DFT results

PBEsol gives EuTiO3 in Pm-3m (+2.4% biaxial strain in the (110) plane, other dimensions held) a largest on-site spin moment of 6.499 μ_B, an elastic strain energy of 16.99 meV atom⁻¹ and a half-trace of the in-plane stress tensor (compression negative) of 9.637 GPa.
r2SCAN predicts that Ni3LuSr2O8 in P4/mmm, #123 has a largest on-site spin moment of 1.100 μ_B.
PBE+U gives Cu3Mn4GdO12 in Im-3, #204 a largest on-site spin moment of 6.840 μ_B.
PBE0 predicts that CrAuO2 in R-3m, #166 (at the lattice parameters of AgCrO2) has a largest on-site spin moment of 2.898 μ_B.
PBE gives V2Ti2Ni4Ge7 in I4/mmm, #139 a largest on-site spin moment of 0.610 μ_B.
r2SCAN predicts that Na3Co2O4 in Cmcm has a largest on-site spin moment of 1.490 μ_B.
HSEsol gives MnSiN2 in Cm, #8 (-4.5% [001] uniaxial strain) a largest on-site spin moment of 3.891 μ_B.
PBE+U gives HgAgEu in Pnma, #62 a largest on-site spin moment of 6.770 μ_B.
r2SCAN predicts that VTiO4 in Pmn21, #31 has a largest on-site spin moment of 0.760 μ_B.
PBEsol predicts that L12 PdNi3 has a largest on-site spin moment of 0.703 μ_B, a Voigt-Reuss-Hill Poisson ratio ν_VRH of 0.311, a polycrystalline P-wave velocity of 5.768 km s⁻¹, a v_t (polycrystal) of 3.018 km s⁻¹ and a Debye temperature from elastic wave velocities of 445.0 K.
PBE predicts that MnLaC2 in P41, #76 has a largest on-site spin moment of 2.370 μ_B.
HSE06 gives beta-MnO2 in P42/mnm, #136 (under biaxial strain of -1% in the (001) plane) a largest on-site spin moment of 2.511 μ_B. When unstrained MnO2 (rutile, P42/mnm) is measured, the ordered moment is 2.34 μB (for Mn, neutron scattering).
HSE03 gives SnMn2NiO6 in R3, #146 (+3% (0001) biaxial strain, out-of-plane dimension fixed) a largest on-site spin moment of 4.399 μ_B.
PBE+U gives Ga4CoGd in Cmcm, #63 a largest on-site spin moment of 6.910 μ_B.
HSE06 predicts that V2In2O3S3 in C2, #5 (under biaxial strain of +1.6% in the (001) plane) has a largest on-site spin moment of 1.478 μ_B.
HSE06 gives GaTiLa2O6 in P4/mmm, #123 (P = 10 GPa) a largest on-site spin moment of 0.443 μ_B.
PBEsol predicts that TiSrLiH6 in F-43m, #216 (-3% [111] uniaxial strain) has a largest on-site spin moment of 0.640 μ_B, an elastic strain energy of 1.267 meV atom⁻¹ and a uniaxial stress σ (positive in tension) of -0.594 GPa.
r2SCAN predicts that Sr2CoSi2O7 in P-421m has a largest on-site spin moment of 2.660 μ_B. When it is measured, the ordered moment is 2.94 μB (single crystal, for Co, 2.3 K, single-crystal neutron diffraction).
r2SCAN gives H2PbNi2As2O10 in C2/m, #12 (remark: not the ground state) a largest on-site spin moment of 0.948 μ_B.
PBE gives CrBiO3 in R32, #155 (-2% [0001] uniaxial strain) a largest on-site spin moment of 3.026 μ_B. In experiments on unstrained CrBiO3 (monoclinic distorted perovskite, C2/c), the ordered moment is 2.55 μB (powder, for Cr, neutron diffraction).
PBEsol predicts that NbFeO4 in I-4m2, #119 (remark: not the ground state) has a largest on-site spin moment of 3.749 μ_B.
revTPSS gives CuVCl2F in C2/m, #12 (P = 6 GPa) a largest on-site spin moment of 2.440 μ_B.
PBEsol predicts that Ruddlesden-Popper MnSr2O4 has a largest on-site spin moment of 2.530 μ_B. As measured, it has an ordered moment of 2.42 μB (K2NiF4 type, for Mn, along c, neutron diffraction).
PBE+U gives GdNaRb2F6 in I4/m, #87 a largest on-site spin moment of 6.830 μ_B.